* rhombohedral CaLa<sub>2</sub>HfO<sub>6</sub> (R3): DFT-PBEsol calculated E<sub>g</sub>^dir 4.585 eV
* monoclinic Ca<sub>2</sub>PbBr<sub>6</sub> (C2/m), +2.4% biaxial strain parallel to (001): r2SCAN+D3(BJ) longest center-to-vertex distance in the Br coordination polyhedron 3.046 angstrom, strain perpendicular to the (001) plane -1.818 %
* KLiZnO2 (P3m1): DFT-r2SCAN calculated E<sub>g</sub>^dir 2.384 eV
* orthorhombic BaMg<sub>2</sub>SeS<sub>2</sub> (Immm): GLLB-SC hole effective mass (harmonic mean over directions) 0.542 mₑ
* rhombohedral Ba<sub>3</sub>Lu<sub>4</sub>O<sub>9</sub> (R-3): DFT-r2SCAN hole effective mass (harmonic mean over directions) 1.484 mₑ
* triclinic Na<sub>3</sub>LuBrCl<sub>5</sub> (P1): DFT-r2SCAN hole effective mass (harmonic mean over directions) 2.266 mₑ
* tetragonal Cu<sub>4</sub>Zn<sub>3</sub>Al (I4/mmm): DFT-PBEsol electronic density of states near the Fermi level (within about 0.2 eV) 0.212 states/eV per atom, shear modulus (VRH average) 40.37 GPa, Hill-averaged Young's modulus 110.3 GPa, elastic constant C<sub>11</sub> 245.4 GPa, elastic constant C<sub>12</sub> 32.00 GPa, elastic constant C<sub>13</sub> 133.9 GPa
* Ba3SrNi4Si4 (I4mm): DFT-r2SCAN V/N 26 Å³/atom
* cubic Ge<sub>3</sub>Sb<sub>4</sub> (Fd-3m): DFT-r2SCAN formation enthalpy 0.4 eV/atom
* Cs2NaAlH6 (Fm-3m): DFT-r2SCAN formation enthalpy -0.3 eV/atom
* YRu2Cu2C (P4/mmm), on the lattice of YRu2Zn2C: DFT-HSE06 electronic density of states near the Fermi level (within about 0.2 eV) 0.482 states/eV per atom
* cubic Fe<sub>7</sub>Ga (Fm-3m): PET-OMat-S (machine-learned potential) (remark: without LO-TO splitting) highest-frequency Γ mode without LO–TO splitting 302 cm^-1
* cubic K<sub>3</sub>TlBr<sub>4</sub> (Pm-3m): DFT-r2SCAN longitudinal sound velocity v<sub>l</sub> (polycrystalline) 2.757 km/s, transverse acoustic velocity v<sub>T</sub> in polycrystalline form 1.487 km/s, Debye temperature from elastic constants 149.1 K
* rhombohedral CaPbTe<sub>2</sub> (R-3m): DFT-r2SCAN hole effective mass (harmonic mean over directions) 0.286 mₑ, shear modulus (VRH average) 24.59 GPa, Hill-averaged Young's modulus 61.49 GPa, elastic constant C<sub>11</sub> 70.65 GPa, elastic constant C<sub>12</sub> 20.63 GPa
* trigonal RbPbTlBr<sub>6</sub> (P312), -0.75% biaxial strain parallel to (11-20): DFT-r2SCAN mean electronic dielectric constant ε<sub>∞</sub> 3.438, long-wavelength index of refraction (isotropic average) 1.854
* ZnPSe (Pmn21), on the lattice of CoPSe: DFT-HSE06 electronic density of states near the Fermi level (within about 0.2 eV) 0.288 states/eV per atom
* tetragonal FeSi<sub>2</sub>: DFT (LDA) lowest optical phonon frequency at Γ (imaginary shown as negative) 233.6 cm^-1
* cubic TiMnRhSn (F-43m): SCAN (remark: doubtful: the gap is so narrow that the bands may be inverted) m<sub>e</sub>* 1.79 mₑ
* CsInW2O8 (P-3m1), -3% biaxial strain in the (10-10) plane, other dimensions held: DFT-PBEsol lowest optical phonon frequency at Γ (imaginary shown as negative) -69.56 cm^-1, mean electronic dielectric constant ε<sub>∞</sub> 2.962, long-wavelength index of refraction (isotropic average) 1.721
* zincblende MgS: DFT-PBEsol V/N 23 Å³/atom; vs expt.: MgS (Fm-3m): volume = 17.61 Å³/atom (diffraction)
* orthorhombic Cd<sub>2</sub>HgBeS<sub>4</sub> (Pmm2): DFT-r2SCAN (remark: without LO-TO splitting) highest-frequency Γ mode without LO–TO splitting 513 cm^-1
* rhombohedral Y<sub>3</sub>B<sub>2</sub> (R-3m), in the unit cell of Y<sub>3</sub>C<sub>2</sub>: r2SCAN+D3(BJ) (remark: without LO-TO splitting) highest-frequency Γ mode without LO–TO splitting 489 cm^-1
* orthorhombic Hg<sub>2</sub>MgSeTe<sub>2</sub> (Imm2), under 3 GPa pressure: DFT-r2SCAN V/N 31 Å³/atom
* cubic HfPtCuZn (F-43m), in the unit cell of TaPtCuZn: DFT-r2SCAN mean nearest-neighbour distance 2.670 angstrom, ⟨d<sub>NN</sub>⟩ (Hf site, 8-fold coordination) 2.670 angstrom
* trigonal TaNb<sub>3</sub>C<sub>2</sub>Sb<sub>2</sub> (P3m1): HSE12+SOC V/N 16 Å³/atom
* orthorhombic TaRuPtCu (Pmmm): MACE-MPA-0 (machine-learned potential) V/N 15 Å³/atom
* tetragonal CsN<sub>2</sub> (I4/mmm), in the unit cell of CsO<sub>2</sub>: rev-vdW-DF2 electronic density of states near the Fermi level (within about 0.2 eV) 0.593 states/eV per atom, average Fermi velocity 4.112 10⁵ m/s
* LaAuO (P4/nmm): DFT (LDA) elastic constant C<sub>44</sub> 12.10 GPa, ν<sub>H</sub> 0.375, longitudinal sound velocity v<sub>l</sub> (polycrystalline) 3.519 km/s, transverse acoustic velocity v<sub>T</sub> in polycrystalline form 1.573 km/s, Debye temperature from elastic constants 196.9 K, hole effective mass (harmonic mean over directions) 0.495 mₑ
* LiNbO3-type ZnGeO<sub>3</sub>: BEEF-vdW V/N 10 Å³/atom
* cubic Hf<sub>3</sub>TiCN<sub>3</sub> (Pm-3m): r2SCAN+SOC V/N 11 Å³/atom
* orthorhombic CaSeO<sub>4</sub> (Pmn2<sub>1</sub>): DFT-r2SCAN crystal density 3.571 g/cm3, mean nearest-neighbour distance 1.749 angstrom, lattice constant a 6.928 angstrom, b-axis lattice constant 4.977 angstrom, c-axis length 4.938 angstrom, ⟨d<sub>NN</sub>⟩ (Ca site, 6-fold coordination) 2.420 angstrom; vs expt.: CaSeO4 (tetragonal, I41/a): density = 3.93 g/cm³
* tetragonal AlW<sub>2</sub>Mo<sub>5</sub> (I4/mmm): DFT-HSE06 calculated bandgap 0.0 eV